First-principles data

| Compound | Space group | Case | Theory | Remark | Result | experiment |
|---|---|---|---|---|---|---|
| AuPtRhMg | Pmmm, no. 47 | - | PET-MAD-S 1.6 (machine-learned potential) | - | shear modulus (Hill average) 74.48 GPa; Young's modulus (Hill average) 193.5 GPa; Poisson's ratio (Hill average) 0.299; longitudinal speed of sound in a polycrystal 4.300 km/s; transverse speed of sound in a polycrystal 2.302 km/s; elastic Debye temperature 308.1 K | - |
| AlPdTe4 | C2/m, no. 12 | ε_biax = -1.6% in the (001) plane | r2SCAN+SOC | - | density of states within about 0.2 eV of the Fermi level 0.403 states/eV per atom | - |
| CdS | R3m | +2.25% biaxial strain in the (0001) plane | mBJ | - | calculated smallest direct gap 2.564 eV | unstrained CdS (P63mc): band gap 2.42 eV (bulk) |
| CaP (calcium monophosphide) | P-6m2, no. 187 | - | r2SCAN meta-GGA | - | calculated smallest direct gap 1.493 eV | - |
| AgInSe2 (silver indium diselenide) | R-3m, no. 166 | ε_biax = +0.75% in the (11-20) plane | r2SCAN meta-GGA | without LO-TO splitting | top optical phonon 174 cm⁻¹ | unstrained AgInSe2 (I-42d): highest zone-centre phonon 219 cm⁻¹ (single crystal, polarised far-infrared reflectivity at room temperature) |
| Zn3CdSe3Te | Cm, no. 8 | uniaxially strained by +1.5% along [001] | HSE06 hybrid DFT | without LO-TO splitting | top optical phonon 197 cm⁻¹ | - |
| AlGa3PAs3 | Pmm2, no. 25 | - | r2SCAN50 | - | calculated smallest direct gap 4.036 eV | - |
| PtB (platinum monoboride) | I4/mmm, no. 139 | - | BEEF-vdW | - | resistivity times mean free path, ρλ (along c) 56.70 10⁻¹⁶ Ω m² | - |
| AlTiSe | P4/nmm, no. 129 | - | r2SCAN meta-GGA | - | elastic constant C33 153.9 GPa; elastic constant C44 54.70 GPa; Poisson's ratio (Hill average) 0.295 | - |
| Sn2Hg2As3Sb | C2, no. 5 | - | BEEF-vdW | - | density of states within about 0.2 eV of the Fermi level 0.069 states/eV per atom | - |
| AgSnF6 | P-1 | -1.5% biaxial strain in the (001) plane | OFR2 | - | density of states within about 0.2 eV of the Fermi level 0.619 states/eV per atom | - |
| Rb2SeO2F4 | I4/mmm | - | DFT-LDA | doubtful | hole mass (harmonic mean over directions) 3.869 m_e | - |
| Hg5CdTe6 | P3m1, no. 156 | uniaxially strained by +1.6% along [0001] | BEEF-vdW | without LO-TO splitting | top optical phonon 132 cm⁻¹ | - |
| Hg3CdS4 | P-43m, no. 215 | - | DFT (PBEsol) | - | energy of formation -0.28 eV per atom | - |
| AuNbTiHf | P4mm, no. 99 | - | WC | - | energy of formation -0.29 eV per atom | - |
| Sn3Pb3Si4Ge2 | Cm | - | WC | - | density of states within about 0.4 eV of the Fermi level 0.091 states/eV per atom | - |